| compound | symmetry | system | functional | remark | result | experimental value |
|---|---|---|---|---|---|---|
| Ni3Sn2Bi2 | C2/m | +4.5% biaxial strain in the (001) plane | WC | doubtful: this method may have relaxed the cell to another structure than the given one | electronic density of states near the Fermi level (within about 0.2 eV) 0.472 states/eV per atom; strain energy per atom 19.62 meV/atom; average in-plane normal stress (+ tensile, − compressive) 4.575 GPa | - |
| ordered Mg0.5Zn0.5O | P3m1, no. 156 | under 10 GPa | PET-OMAD-S (machine-learned potential) | - | atomic volume 11.1 Å^3/atom | - |
| wurtzite CdSe | - | - | DFT (PBEsol) | - | calculated Eg^dir 0.482 eV | band gap = 1.74 eV (α, 298 K) |
| RuV2NbO8 | Cm, no. 8 | - | PET-OMat-S (machine-learned potential) | - | atomic volume 12.8 Å^3/atom | - |
| Cs2CuF4 | I4/mmm, no. 139 | lattice fixed to that of Cs2AgF4 | DFT (PBE) | - | mean NN distance 2.346 Å; mean distance d_avg of the 6 nearest atoms from the Cu site 2.156 Å | - |
| CdZnSn2O6 | R3 | - | DFT (PBEsol) | - | conduction-band effective mass 0.16 m0 | - |
| hcp Hf | - | - | DFT (PBEsol) | - | atomic volume 21.6 Å^3/atom | volume = 22.35 Å³/atom (diffraction) |
| Cd2YNbO6 | Fm-3m, no. 225 | - | SevenNet-l3i5 (machine-learned potential) | - | atomic volume 14.7 Å^3/atom | - |
| MoReTe4 | P-6m2, no. 187 | - | WC | - | electronic density of states near the Fermi level (within about 0.2 eV) 0.611 states/eV per atom; near-EF spin polarization 13.52 %; maximum spin magnetic moment on a single atom 0.291 Bohr magnetons | - |
| TaMoB4 | Pmmm, no. 47 | - | DFT (r2SCAN) | doubtful: it includes the strain energy of another functional's geometry | formation energy -0.47 eV atom⁻¹ | - |
| delta-WN | P-6m2, no. 187 | - | DFT (PBEsol) | - | electronic density of states near the Fermi level (within about 0.2 eV) 0.496 states/eV per atom; average Fermi velocity 7.238 10⁵ m/s; Voigt–Reuss–Hill shear modulus 181.7 GPa; polycrystalline Young's modulus (Hill) 474.4 GPa; elastic stiffness c11 688.0 GPa; elastic stiffness c12 205.7 GPa | WN (phase not stated): Young's modulus = 390 GPa (single crystal) |
| ZnGeSi2N4 | I-4, no. 82 | under 3 GPa | DFT (PBEsol) | - | atomic volume 11.0 Å^3/atom | - |